Calculated properties

With DD-RSH-CAM, we obtain for In2Si2TeS5 [Cm, monoclinic] a computed band gap of 2.2 eV. With HSE06, we obtain for Be2CdHgSe4 [I-4] a computed band gap of 2.2 eV. With HSE06+D3(BJ), we obtain for 1T-VSe2 (+0.8% (0001) biaxial strain) a computed band gap of 0.0 eV. Calculations on CdMgSTe [Pmm2] with HSE06 yield a computed band gap of 1.9 eV. With HSE06, we obtain for SnZnTi2 [P4/mmm, tetragonal] (constrained to the Ti2ZnAl lattice) a computed band gap of 0.0 eV. Calculations on SnCdGe2As4 [I-4, tetragonal] with LDA yield a computed band gap of 0.0 eV. In the lab, Sc2S3 (Fddd) shows a band gap of 2.53 eV (powder, diffuse reflection spectroscopy). Calculations on Sc2S3 [C2/c] with r²SCAN yield a computed band gap of 1.4 eV. Calculations on HgZn3S4 [P-43m, cubic] with revM11 yield a computed band gap of 7.0 eV.